- orthorhombic Mn-Co compound Mn5Co3(1 3 0) surface [Cmmm]: DFT-r2SCAN surface energy 2.3 J/m2
- wolframite-type MnMoO4(0 1 0) surface: DFT-r2SCAN ionization energy 5.5 eV
- monoclinic Ba6La2In4O15 (barium lanthanum indium oxide) [Cc]: DFT-r2SCAN shear modulus 32 GPa, Young's modulus 84 GPa
- monoclinic Hf15RhSi16 (hafnium rhodium silicide) [Cm]: DFT-r2SCAN net magnetic moment 0.0 μB/atom
- monoclinic Li3Nd2(BO3)3 [P2_1/c]: DFT-r2SCAN (remark: may include the filling of a band) voltage for the loosest Li atom 4.74 V, binding energy of the loosest Li atom 4.74 eV
- triclinic Sn7GeO8(SO4)8 [P-1]: r²SCANh formation energy -1.5 eV/atom
- CeCu2Sn2 [P4/nmm]: DFT-r2SCAN elongation of the equilibrium shape 1, flatness of the equilibrium shape 1.02, mean surface energy of the equilibrium shape 1.02 J/m², formation energy of a 5 nm particle -0.275 eV per atom, sphericity of the equilibrium shape 0.96, share of the equilibrium shape on {001} 1.9 %
- HfTi3N [Pmn21]: DFT-r2SCAN net magnetic moment 0.0 μB/atom
- Co2Pd3 [R-3m]: DFT-r2SCAN density 10.71 g/cm³, energy above competing phases 80 meV/atom, cohesive energy 4.29 eV/atom, states at Fermi level 1.07 per eV per atom
- Ca7Pd8ScTe8O48 [P1]: r²SCANh (remark: the magnetic order is undecided) net magnetic moment 0.0 μB/atom
- cubic SnV2O7 (tin vanadium oxide) [Pa-3]: DFT-r2SCAN formation energy -2.3 eV/atom
- monoclinic Be2Ge2AsP3(1 0 0) surface [C2]: DFT-r2SCAN surface energy 1.2 J/m2
- hexagonal SrRh3Ge2 (strontium rhodium germanide) [P6/mmm], (10-11) facet: r²SCAN+rVV10 surface energy 1.8 J/m2
- orthorhombic Ag2GeS3 [P2_12_12_1]: r²SCAN+rVV10 volume 21 Å³/atom; vs experiment: Ag2GeS3 (Cmc21): volume = 22.06 Å³/atom (diffraction)
- cubic Mg7PdSc16O32 (magnesium palladium scandium oxide) [P-43m]: r²SCAN0 (remark: the magnetic order is undecided) largest atomic moment 1.32 μB, magnetisation 0.03 T
- monoclinic Al3SiCN3 [Pm]: DFT-HSE06 formation energy -1.2 eV/atom
- hexagonal CaAl2O4 (calcium aluminum oxide) [P6_322]: DFT-HSE06 theoretical band gap 4.8 eV
- orthorhombic ordered Hf2.5Zr2.5Ga3 [Amm2]: DFT-r2SCAN (remark: the magnetic order is undecided) net magnetic moment 0.1 μB/atom
- Si-I, Cr_Si defect: the study of a defect (r²SCAN, against HSE06's band edges) defect's formation energy in mid-gap, under the growth that favours it 3.16 eV
- triclinic Ba2Ru7O18 (barium ruthenium oxide) [P-1], B_i defect: DFT-r2SCAN volume that one added B atom takes up 7.3 Å³, change of the cell's net moment with one B atom added 0.76 μB
- hexagonal GaZr3N2 (gallium zirconium nitride) [P6_3/mmc], (20-21) facet: DFT-r2SCAN surface energy 1.7 J/m2
- orthorhombic ZnSnN2 [Pna21], V on Sn's site: a hydrogen-like model (on r²SCAN's band mass) (remark: a hydrogen-like estimate) defect's donor level, below the conduction-band bottom 0.01 eV, defect's deepest level, from the nearer band edge 0.01 eV
- La3Pd7Ge4 [C2/m], (20-1) surface: the study of a molecule's splitting in DFT (r²SCAN, on a path from the gas that only a learned potential relaxed) (remark: on the Pd side of (20−1)) barrier to splitting gaseous H2S in r2SCAN 0.00 eV
- rhombohedral V-W-Al compound V4W3Al(0001) surface [R3m]: DFT-r2SCAN (remark: on the V side of (0001), with the saddle 0.52 eV below the gas) barrier to splitting gaseous H2O in r2SCAN 0.00 eV
- triclinic TiNb2O7 (titanium niobium oxide) [P1], (0 0 1) facet: DFT-r2SCAN surface energy 0.6 J/m2
- monoclinic KBiO2 (potassium bismuth oxide) [C2/c], (0 1 0) facet: the study of adsorption in HSE06 (starting from r²SCAN+rVV10's structures) adsorption energy of CO by HSE06 -0.26 eV
- orthorhombic Y-Cu-Zn compound Y2Cu2Zn [Immm]: DFT-r2SCAN shear modulus 25 GPa, Young's modulus 69 GPa
- MgAlSiN3 [P21]: HSE06+D3 formation energy -1.5 eV/atom
- monoclinic Cs2SiS3(0 1 0) surface [C2/m]: DFT-r2SCAN surface energy 0.2 J/m2
- orthorhombic Sm-Ru compound Sm3Ru [Pnma]: DFT-r2SCAN bulk modulus 54 GPa
- monoclinic Sc11VW12O48 (scandium vanadium tungsten oxide) [P2/m]: r²SCAN+U net magnetic moment 0.0 μB/atom
- tetragonal GaSiO3 [I4_1/a]: the study of doping limits (r²SCAN, against HSE06's band edges) p-type doping limit above the valence-band top 2.59 eV, n-type doping limit below the conduction-band bottom 1.69 eV